Calculations on ordered Zr0.6Ti0.4N in Immm with r2SCAN+D3(BJ)+SOC yield a formation enthalpy of -1.97 eV/atom.
With GGA-PBEsol, we obtain for Sb4As2S3 in C2/m a formation enthalpy of -0.09 eV/atom.
With r2SCAN+SOC, we obtain for Hf2ZrSe in Cmcm a formation enthalpy of -0.70 eV/atom.
With PBEsol+D3, we obtain for LuNaPo2 in R-3m (remark: doubtful: it includes the strain energy of another functional's geometry) a formation enthalpy of -1.00 eV/atom.
Calculations on Sc4Y3N7 in I4mm with r2SCAN+D3(BJ) yield a formation enthalpy of -2.10 eV/atom.
With AM05, we obtain for ordered Li2PbSn0.5Ge0.5S2Se2 in P2 (remark: doubtful: it includes the strain energy of another functional's geometry) a formation enthalpy of -0.73 eV/atom.
With MACE-MPA-0 (machine-learned potential), we obtain for In2La4O in I4/mmm a formation enthalpy of -1.13 eV/atom.
With GGA-PBEsol, we obtain for ordered CdAl0.5In1.5O4 in R-3m a formation enthalpy of -1.73 eV/atom.
With MS-PBEl, we obtain for Nb2ScO6 in P2_1/c (remark: doubtful: it includes the strain energy of another functional's geometry) a formation enthalpy of -2.83 eV/atom.
With GGA-PBEsol, we obtain for Ca2Ag in I4/mcm a formation enthalpy of -0.23 eV/atom.
With PET-OMat-S (machine-learned potential), we obtain for Au3Rh2NiAg6 in Cmmm a formation enthalpy of 0.13 eV/atom.
With rVV10, we obtain for Hf2TiSe2Te4 in C2/m a formation enthalpy of -0.87 eV/atom.
Calculations on Bi3Mn2 in R-3c with MACE-MPA-0 (machine-learned potential) yield a formation enthalpy of 0.17 eV/atom.
Calculations on CrGeO4 in I41md with DFT-LDA yield a formation enthalpy of -2.10 eV/atom.
Calculations on Ta3NbP8 in P1 with MACE-MPA-0 (machine-learned potential) yield a formation enthalpy of -0.64 eV/atom.
With PET-MAD-S 1.6 (machine-learned potential), we obtain for Mg3Si2 in P43212 a formation enthalpy of -0.02 eV/atom.
With r2SCAN+rVV10+SOC, we obtain for a two-dimensional crystal of ScSe5 in Cmcm (1L) (remark: doubtful: it includes the strain energy of another functional's geometry) a formation enthalpy of -0.64 eV/atom.
With optB88-vdW, we obtain for W2Si3Ge in Amm2 (remark: doubtful: it includes the strain energy of another functional's geometry) a formation enthalpy of 0.03 eV/atom.
With r2SCAN+rVV10, we obtain for Ga5AlAg12 in P-62m a formation enthalpy of -0.03 eV/atom.
In experiments on SrO (NaCl type, Fm-3m), the formation enthalpy is -592 kJ/mol (298 K). With AM05, we obtain for SrO in P4_2/mnm a formation enthalpy of -2.70 eV/atom.
Measurements on PdF3 (R-3) find a formation enthalpy of -482 kJ/mol. Calculations on PdF3 in P321 with r2SCAN meta-GGA (remark: doubtful: it includes the strain energy of another functional's geometry) yield a formation enthalpy of -1.35 eV/atom.
Calculations on Fe2MnTi3 in P4/mmm with r2SCAN meta-GGA (remark: doubtful: it includes the strain energy of another functional's geometry) yield a formation enthalpy of -0.19 eV/atom.
Calculations on Al2NiRu2 in I4mm with PET-OMat-S (machine-learned potential) yield a formation enthalpy of -0.42 eV/atom.
With GGA-PBEsol, we obtain for In5Hf2Lu in Cmmm a formation enthalpy of -0.20 eV/atom.